Simulation summary

At the PBE+D3(BJ) level, hexagonal BiTeCl (P6₃mc, #186) (under biaxial strain of +1% in the (0001) plane) shows a calculated band gap of 1.11 eV. Experiment gives unstrained BiTeCl (polar hexagonal layered, P63mc) a band gap of 0.7 eV (optical spectroscopy). At the SevenNet-l3i5 (machine-learned potential) level, a freestanding sheet of MoS₂ (biaxial strain ε_∥ = +1.6%) shows an energy relative to the unstrained cell of 7.379 meV/atom and a mean in-plane stress, positive in tension of 2.430 N/m.